DFT results

## cubic lanthanum oxide [Ia-3]
r²SCAN, Reuss's bound at 300 K results
Reuss bulk modulus at 300 K by r2SCAN: 114.6 GPa
experiment: La2O3 (P-3m1): bulk modulus = 113 GPa (powder, high-pressure equation of state)

## Au2Ta3C2 [R-3m]
r²SCAN, Reuss's bound at 300 K results
Reuss bulk modulus at 300 K by r2SCAN: 209.1 GPa

## Hf11Au6N6 [Pmmn]
r²SCAN, Reuss's bound at 300 K results
Reuss bulk modulus at 300 K by r2SCAN: 185.2 GPa

## IrLaO3 [Pnma]
r²SCAN, Reuss's bound at 300 K results
Reuss bulk modulus at 300 K by r2SCAN: 193.8 GPa

## rock-salt manganese sulfide
r²SCAN, Reuss's bound at 300 K results
Reuss bulk modulus at 300 K by r2SCAN: 79.9 GPa
experiment: bulk modulus = 74 GPa (powder, X-ray diffraction in a diamond anvil cell)

## TaW2Pd [P4/nmm]
r²SCAN, Reuss's bound at 300 K results
Reuss bulk modulus at 300 K by r2SCAN: 254.9 GPa

## lithium orthoniobate [I-42m]
r²SCAN, Reuss's bound at 300 K results
Reuss bulk modulus at 300 K by r2SCAN: 59.8 GPa

## Tc2WSi [Fm-3m]
r²SCAN, Reuss's bound at 300 K results
Reuss bulk modulus at 300 K by r2SCAN: 294.7 GPa

## RuZr3Ba24O31S [P4mm]
r²SCAN, Reuss's bound at 300 K results
Reuss bulk modulus at 300 K by r2SCAN: 71.1 GPa

## Zr2Sc4YCsN8 [R-3m]
r²SCAN, Reuss's bound at 300 K results
Reuss bulk modulus at 300 K by r2SCAN: 158.0 GPa

## Sn2InCuCo2Ta2Hf [P3m1]
r²SCAN, Reuss's bound at 300 K results
Reuss bulk modulus at 300 K by r2SCAN: 150.0 GPa

## chalcopyrite magnesium silicon arsenide
r²SCAN, Reuss's bound at 300 K results
Reuss bulk modulus at 300 K by r2SCAN: 63.5 GPa

## CsLi2TlTiO4 [Ima2]
r²SCAN+rVV10, Reuss's bound at 300 K results
Reuss bulk modulus at 300 K by r2SCAN: 40.7 GPa

## Be2BPN4 [I-4]
r²SCAN, Reuss's bound at 300 K results
Reuss bulk modulus at 300 K by r2SCAN: 263.4 GPa

## Mg6CoO7 [R-3]
r²SCAN, Reuss's bound at 300 K results
Reuss bulk modulus at 300 K by r2SCAN: 162.0 GPa

## MgCa2TeO6 [P21/c]
r²SCAN, Reuss's bound at 300 K results
Reuss bulk modulus at 300 K by r2SCAN: 133.2 GPa